1. alpha-Rh₂O₃: r2SCAN+D3 volume 10.5 Å3/atom
2. delta-TiH2 in Fm-3m: MACE-MPA-0 (a learned potential that was trained on PBE), at its own relaxed structure and not DFT's volume 7.1 Å3/atom; vs experimental value: volume 7.42 Å³/atom (diffraction)
3. 1T-TiTe2 in P-3m1: LAK volume 30.7 Å3/atom; vs experimental value: volume 26.76 Å³/atom (diffraction)
4. rhombohedral platinum telluride PtTe in R3̄m, #166: optB88-vdW volume 23.9 Å3/atom; vs experimental value: volume 22.65 Å³/atom (diffraction)